r2SCAN predicts that AgCd2GaO4 [#5] has an energy relative to the I-42m ordering of 22.06 meV/atom.

SevenNet-0 (machine-learned potential) predicts that Fe7Ir [#139] has a heat of formation of -0.08 eV atom⁻¹.

PET-MAD-S 1.6 (machine-learned potential) gives ZnAl2SiN4 [#121] a G_Hill of 128.6 GPa, an aggregate Young's modulus Y (VRH) of 316.9 GPa, a c11 of 302.2 GPa, a c12 of 140.4 GPa, a c13 of 149.3 GPa and a c33 of 289.8 GPa.

LAK gives LaYGeN2O2 [#156] an average electron effective mass of 0.64 m0.

TM gives K2ZrTaO6 [#225] ((001) plane strained biaxially by +2.25%) a mean density of states in a window of roughly ±0.2 eV centred on EF of 0.546 states/eV per atom.

HSE06+D3(BJ) predicts that 2H-TaS2 (biaxially strained by +1% in the (0001) plane, cell otherwise fixed) has a mean density of states in a window of roughly ±0.2 eV centred on EF of 0.623 states/eV per atom, a strain energy of 3.402 meV/atom and an average in-plane stress (tensile positive) of 2.925 GPa.

PBEsol gives Sc4As3S [#65] a Debye temperature derived from elastic moduli of 450.4 K.

TPSSh predicts that Be6CdHgS8 [#216] has a computed energy band gap of 3.35 eV.

rev-vdW-DF2 predicts that TaSn2PtS8 [#10] (remark: doubtful: the average over energy may be far from the value at the Fermi level itself, and can even change the other way) has a mean density of states in a window of roughly ±0.4 eV centred on EF of 0.247 states/eV per atom.

PBEsol predicts that Bi2S2Te [#139] (remark: doubtful: the cell is unstable against strain in DFT) has a c11 of 66.39 GPa, a c12 of 67.32 GPa, a c13 of 32.75 GPa, a c33 of 74.42 GPa and a c44 of -189.7 GPa.

rev-vdW-DF2 predicts that Mn2Cl2BrI [Cm] (spins 120° spiral) has an average nearest-neighbor distance ⟨dNN⟩ of 2.633 Å.

PET-OMat-S (machine-learned potential) predicts that CaTiIrAl [#129] has a volume per atom of 17.5 Å^3/atom.

HSE06 predicts that Mg3Cd3S4Se2 [P3m1] (-3% biaxial strain in the (0001) plane) has a length of lattice vector a of 4.033 Å, a length of lattice vector c of 20.76 Å, a ρ_calc of 3.953 g/cm^3, an average nearest-neighbor distance ⟨dNN⟩ of 2.495 Å, a shortest bond length from Mg to its first coordination sphere of 2.442 Å and a longest Mg bond length in the first coordination shell of 2.565 Å.

PET-MAD-S 1.6 (machine-learned potential) predicts that V6AlSn [#147] has a volume per atom of 14.4 Å^3/atom.

HSE06 gives CuAg2Sn4 [C2/m] a computed energy band gap of 0.00 eV.

r2SCAN+rVV10 predicts that GaBN2 [#187] has a computed minimum direct band gap of 2.045 eV.

PBEsol predicts that Co7Ir [I4/mmm] (remark: doubtful: it relaxed to a cell whose proportions differ from the given one's by over 8%) has a net magnetization of 1.62 Bohr magnetons per atom.

In experiments on unstrained GaAs (F-43m), the volume is 22.59 Å³/atom (diffraction). r2SCAN predicts that SC16 GaAs [Pa-3] (+2.4% biaxial strain in the (001) plane) has a volume per atom of 21.8 Å^3/atom.

r2SCANh gives Y2ZnHfO6 [#12] a computed energy band gap of 5.13 eV.

PBEsol gives Sr2AgCd [P21/m] a lowest q = 0 optical phonon frequency ν_opt (minus sign if imaginary) of 47.31 cm-1.

rSCAN gives AlB2-type TaB2 [P6/mmm] (on the lattice of MoB2) a mean density of states in a window of roughly ±0.2 eV centred on EF of 0.309 states/eV per atom and a ⟨vF⟩ of 9.448 10⁵ m/s.

r2SCAN predicts that Cu2LaYS4 [#119] (remark: doubtful) has a hole effective mass mh* harmonically averaged over directions of 0.829 m0.

HSE06 gives Ti2TaC [#194] (pressure: 20 GPa) a computed energy band gap of 0.00 eV.

HSE06 predicts that CdSbSe2Cl [#12] has a ρ_calc of 5.155 g/cm^3, an average nearest-neighbor distance ⟨dNN⟩ of 2.650 Å, a length of lattice vector a of 13.62 Å, a cell parameter along the b axis of 3.985 Å, a length of lattice vector c of 10.16 Å and a β angle of the conventional unit cell of 92.14 deg.

r2SCAN+D3(BJ) gives C3H3BrN2O3 [#11] ((001) plane strained biaxially by -1%) a volume per atom of 11.6 Å^3/atom.

PET-MAD-S 1.6 (machine-learned potential) predicts that MgHfN2 [#156] has a volume per atom of 12.4 Å^3/atom.

r2SCAN predicts that Sn4Ge4SeSTe6 [#2] has a volume per atom of 28.1 Å^3/atom.

SCC-DFTB+LJ (tight binding) predicts that C28H16S2 [#14] (pressure: 6 GPa) has a computed energy band gap of 1.81 eV.

HSE06 gives In3Ga4P4As3 [#160] (remark: doubtful: the cell may not be fully relaxed) a computed minimum direct band gap of 0.970 eV.

MACE-MPA-0 (machine-learned potential) gives alpha-B ([11-20] axis strained by +1.6%, remaining dimensions unchanged) a strain energy of 1.897 meV/atom and a uniaxial stress (+ tensile, − compressive) of 5.195 GPa.

SevenNet-0 (machine-learned potential) predicts that Pb2NbO4 [#139] has a lowest q = 0 optical phonon frequency ν_opt (minus sign if imaginary) of -96.17 cm-1.

rVV10 predicts that WVTe4 [#8] has a heat of formation of -0.11 eV atom⁻¹.